Mg<sub>16</sub>Cd<sub>7</sub>Sb<sub>2</sub>Te<sub>23</sub> in P1 by HSEsol => average volume per atom 33.5 Å^3/atom
NbSb<sub>31</sub>O<sub>48</sub> in P1 by r²SCANh => average volume per atom 17.0 Å^3/atom
Rh3Pt3Sn2Bi4 in P-3m1 by r²SCAN+rVV10 => average volume per atom 20.9 Å^3/atom
LiP<sub>3</sub> in I2<sub>1</sub>2<sub>1</sub>2<sub>1</sub> by r²SCAN+rVV10 => average volume per atom 20.2 Å^3/atom
SrCuAu in P6<sub>3</sub>/mmc by DFT-r2SCAN => average volume per atom 23.7 Å^3/atom
Zr<sub>9</sub>Ta<sub>7</sub>N<sub>24</sub> in R-3 by DFT-r2SCAN => average volume per atom 12.4 Å^3/atom
GdSiS<sub>3</sub> in P2<sub>1</sub>/c by DFT-r2SCAN => average volume per atom 21.7 Å^3/atom
FePd<sub>3</sub>Pb in I4/mmm by DFT-r2SCAN => average volume per atom 17.0 Å^3/atom
Be31GeTe32 in P-43m by DFT-r2SCAN => average volume per atom 23.1 Å^3/atom
Yb(OH)Cl in P6<sub>3</sub>mc by r²SCAN+rVV10 => average volume per atom 15.4 Å^3/atom
Ca47Sc2Al17 in P1 by DFT-r2SCAN => average volume per atom 32.3 Å^3/atom
Sc<sub>2</sub>O<sub>3</sub> in Pbcn by DFT-r2SCAN => average volume per atom 11.3 Å^3/atom; vs expt.: Sc2O3 (Ia-3): volume 11.92 Å³/atom (diffraction)
MgIn2SiP4 in Pc by r²SCAN+rVV10 => average volume per atom 23.1 Å^3/atom
BaSr<sub>2</sub>La<sub>2</sub>YTe<sub>6</sub> in R-3m by r²SCAN+rVV10 => average volume per atom 35.6 Å^3/atom
Bi(SO<sub>3</sub>)F in P2<sub>1</sub>/m by r²SCAN+rVV10 => average volume per atom 16.4 Å^3/atom
Bi3Sc3Mo2Se13 in P312 by HSE06+D3 => average volume per atom 23.8 Å^3/atom